DFT results

TaWMoS6 (Cm), +1% biaxial strain parallel to (001) / r2SCAN+D3(BJ) / longest distance from Ta to its first shell of neighbours 2.456 Å / strain normal to the (001) plane -0.303 %
Sc2AlN3 (Cmc21) / PET-OMAD-S (machine-learned potential) / volume 12.1 Å³ per atom
GeSiO4 (P-421m), +0.8% biaxial strain parallel to (100) / HSE06@PBE / computed band gap 4.80 eV
MoWSe6 (P4mm) / LAK (remark: doubtful: it includes the strain energy of another functional's geometry) / formation energy 0.14 eV per atom
Sc3TiSn2N2 (P3m1) / HSE06 / bulk modulus 129 GPa
BaAgBi (P63/mmc) / PBEsol+D3 / computed band gap 0.00 eV
Rb2Pt3S4 (Fmmm), -3% biaxial strain in the (001) plane / HSE06@PBE / computed band gap 2.31 eV
Ca2TeF2 (P-3m1) / HSE06 / volume 21.1 Å³ per atom
alpha-AgSbS2 (C2/c), initialized in the C2 phase / PET-OMat-S (machine-learned potential) / volume 24.6 Å³ per atom; vs experiment: volume 23.17 Å³/atom (diffraction)
Pt2PbSi2 (P63/mmc) / MACE-MPA-0 (machine-learned potential) / shear modulus (Hill average) 26.41 GPa / Young's modulus (Hill average) 73.16 GPa / elastic constant C11 123.8 GPa / elastic constant C12 92.02 GPa / elastic constant C13 91.95 GPa / elastic constant C33 166.8 GPa
InAl5SbAs5 (Pmm2) / PBEsol / electron effective mass 0.18 electron masses
β-V2O5, +2% biaxial strain parallel to (001) / vdW-DF-C09 / hole mass (harmonic mean over directions) 2.187 m_e
YInMn2O7 (Imma) / PBEsol / shear modulus (Hill average) 103.5 GPa / Young's modulus (Hill average) 267.3 GPa / largest spin moment on one atom 2.570 μB / Poisson's ratio (Hill average) 0.291 / longitudinal speed of sound in a polycrystal 7.623 km/s / transverse speed of sound in a polycrystal 4.139 km/s
Mg2Si (Fm-3m), +0.8% uniaxial strain along [111] / optB88-vdW (remark: without LO-TO splitting) / highest zone-center phonon 275 cm⁻¹; vs experiment: unstrained Mg2Si (Fm-3m): highest zone-centre phonon 267 cm⁻¹ (at 300 K)
Sc3P2Bi (P63/mmc), under uniaxial strain of -4.5% in the [0001] direction, other dimensions fixed / PBEsol / energy relative to the unstrained cell 20.15 meV/atom / uniaxial stress, positive in tension -7.114 GPa
SrPtF6 (Fm-3m), +3% biaxial strain in the (001) plane / LDA / volume 20.3 Å³ per atom